{"formula": "AgAlS₄Zn₂", "sg": "I4̄2m", "xc": "evGW0@PBEsol", "theoretical band gap [eV]": 3.20}
{"formula": "ordered Hf₀.₅Ti₀.₅Sn", "sg": "P4/mmm", "case": "on the lattice of HfTiAl2", "xc": "DFT-r2SCAN", "theoretical band gap [eV]": 0.00}
{"formula": "Cd5S3Te2", "sg": "I-4m2", "measured": "CdS0.6Te0.4 (alloy): optical gap 1.54 eV (film, direct allowed transition, Tauc plot)", "xc": "MVS", "theoretical band gap [eV]": 1.68}
{"formula": "Ca4Pt2FeNiN2", "sg": "I4/mmm", "case": "+1.6% biaxial strain in the (001) plane", "xc": "DFT (LDA)", "theoretical band gap [eV]": 0.00}
{"formula": "Ba₂BiNbO₆", "sg": "R3̄", "case": "+1% biaxial strain in the (0001) plane", "measured": "Ba2BiNbO6 (double perovskite, R-3): band gap 2.8 eV (film, 300 K, UV-vis-NIR absorption)", "xc": "HISS", "theoretical band gap [eV]": 3.68}
{"formula": "As₂CuGa₃Te₂", "sg": "P4̄m2", "xc": "evGW0@r2SCAN", "theoretical band gap [eV]": 0.74}
{"formula": "GaMgZn", "sg": "I4mm", "xc": "SCAN", "theoretical band gap [eV]": 0.00}
{"formula": "Mg2GeO4", "sg": "Imma", "case": "on the lattice of Mg2SiO4", "measured": "Mg2GeO4 (spinel, Fd-3m): optical gap 5.1 eV (film, spectroscopic ellipsometry)", "xc": "B3PW91", "theoretical band gap [eV]": 5.58}
{"formula": "P₂TaV", "sg": "Imm2", "xc": "DFT-PBEsol", "theoretical band gap [eV]": 0.00}
{"formula": "KLiTlSb", "sg": "R3m", "case": "on the lattice of RbLiTlSb", "xc": "HSE12", "theoretical band gap [eV]": 0.79}
{"formula": "MoPt₆Ta", "sg": "P6̄m2", "xc": "PBEsol+SOC", "theoretical band gap [eV]": 0.00}
{"formula": "GaSiTi₄", "sg": "I422", "xc": "HSEsol+SOC", "theoretical band gap [eV]": 0.00}
{"formula": "AuIn", "sg": "P4/nmm", "measured": "AuIn (phase not stated): band gap 0 eV (a metal, no gap)", "xc": "SG4", "theoretical band gap [eV]": 0.00}
{"formula": "Ag₂Cu₃Pt", "sg": "P3̄m1", "xc": "OFR2", "theoretical band gap [eV]": 0.00}
{"formula": "ordered Mg₀.₂Hg₀.₈S₀.₂Te₀.₈", "sg": "I4̄m2", "case": "at 1.5 GPa", "xc": "HISS+SOC", "theoretical band gap [eV]": 0.68}
{"formula": "CaCu₂O₃", "sg": "Cmmm", "xc": "DFT-HSE06", "theoretical band gap [eV]": 0.00}
{"formula": "CuIO₆Sr", "sg": "P312", "case": "+1.5% uniaxial strain along [1-100], other dimensions held", "xc": "AM05", "theoretical band gap [eV]": 0.00}
{"formula": "TeZn", "case": "-1.2% uniaxial strain along [110]", "measured": "unstrained TeZn (cubic, F-43m): band gap 2.25 eV (300 K)", "xc": "DFT-HSE06", "theoretical band gap [eV]": 2.20}
{"formula": "Te", "sg": "P3₁21", "measured": "band gap 0.33 eV (298 K)", "xc": "DFT-HSE06", "theoretical band gap [eV]": 0.79}
{"formula": "GaSbO3", "sg": "R3m", "xc": "M06-HF", "theoretical band gap [eV]": 10.97}
{"formula": "AlGa₂N₃", "sg": "P3m1", "case": "-1.5% uniaxial strain along [0001]", "measured": "AlGa2N3 (alloy, P63mc): band gap 4.09 eV (film, photoluminescence peak)", "xc": "DD-RSH-CAM", "theoretical band gap [eV]": 4.27}
{"formula": "YAg5", "sg": "F-43m", "xc": "DFT-PBEsol", "theoretical band gap [eV]": 0.00}
{"formula": "Al₅Mo", "sg": "Amm2", "xc": "DFT-HSE06", "theoretical band gap [eV]": 0.00}
{"formula": "chalcopyrite N₂SnZn", "sg": "I4̄2d", "case": "at 5 GPa", "xc": "ωB97X", "theoretical band gap [eV]": 6.07}
{"formula": "NTi₂", "sg": "P3̄m1", "case": "on the lattice of Hf2N", "xc": "SCAN", "theoretical band gap [eV]": 0.00}
{"formula": "Cl₃Ga", "sg": "P1̄", "xc": "r2SCAN+D3(BJ)", "theoretical band gap [eV]": 4.77}
{"formula": "Al₃GaNP₃", "sg": "Amm2", "xc": "N12-SX", "theoretical band gap [eV]": 0.46}
{"formula": "AgCuHgS₄Sn", "sg": "I4̄", "xc": "mBJ", "theoretical band gap [eV]": 0.38}
{"formula": "Al2Ga2GeAs2Se", "sg": "C2", "xc": "DFT-HSE06", "theoretical band gap [eV]": 1.82}
{"formula": "Li₂O₂Sr", "sg": "P3̄m1", "xc": "B3PW91", "theoretical band gap [eV]": 6.13}
{"formula": "layered perovskite Nb₂O₇Sr₂", "sg": "Cmc2₁", "measured": "band gap 3.9 eV (layered perovskite)", "xc": "r2SCAN50", "theoretical band gap [eV]": 7.37}
{"formula": "MoSe₂Te₂Ti", "sg": "P2/m", "xc": "DFT-HSE06", "theoretical band gap [eV]": 0.00}